First-principles data

DFT-LDA run on rock-salt HfN (space group Fm-3m) finished: density of states within about 0.2 eV of the Fermi level = 0.296 states/eV per atom, mean Fermi velocity = 11.13 10⁵ m/s, shear modulus (Hill average) = 178.3 GPa, Young's modulus (Hill average) = 447.3 GPa, elastic constant C11 = 680.3 GPa, elastic constant C12 = 114.7 GPa [measured: shear modulus 202 GPa (cubic), Young's modulus 411 GPa (rock salt), C11 679 GPa (rock salt), C12 119 GPa (295 K, neutron scattering)]
DFT (PBEsol) run on Y2InGaO6 (space group R3) (remark: doubtful) finished: hole mass (harmonic mean over directions) = 2.653 m_e
DFT-LDA run on GeBiSbS4 (space group I-4m2) finished: density = 5.564 g/cm³, mean distance to the nearest neighbour = 2.685 Å, lattice constant a = 5.450 Å, lattice constant c = 10.68 Å, mean distance from the S site to its first shell of neighbours = 2.718 Å
PBE+U run on Rb2NaNiF6 (space group Fm-3m) finished: net magnetic moment = 0.3 μB per atom